C$_{13}$H$_{14}$N$_6$O$_2$ (space group P$\bar{1}$, triclinic) by r2SCAN + SOC => r2SCAN E$_g$ w/ SOC 3.14 eV
scheelite-type LuVO4 (space group I41/a) by r2SCAN + SOC => r2SCAN E$_g$ w/ SOC 2.93 eV [experiment: LuVO4 (I41/amd): band gap 3.76 eV (optical absorption)]
PbCd$_3$(CO$_3$)$_4$ (space group R32, rhombohedral) by r2SCAN + SOC => r2SCAN E$_g$ w/ SOC 3.83 eV
C$_{12}$H$_{12}$Na$_2$O$_{14}$Rb$_2$ (space group P$\bar{1}$, triclinic) by r2SCAN + SOC => r2SCAN E$_g$ w/ SOC 5.16 eV
InHS (space group C2/m, monoclinic) by r2SCAN + SOC => r2SCAN E$_g$ w/ SOC 2.08 eV
La2BiO5 (space group C2) by r2SCAN + SOC => r2SCAN E$_g$ w/ SOC 1.31 eV
Ra$_2$SrTeO$_6$ (space group Fm$\bar{3}$m, cubic) by r2SCAN + SOC => r2SCAN E$_g$ w/ SOC 3.99 eV
InAlTe2 (space group I4/mcm) by r2SCAN + SOC => r2SCAN E$_g$ w/ SOC 0.06 eV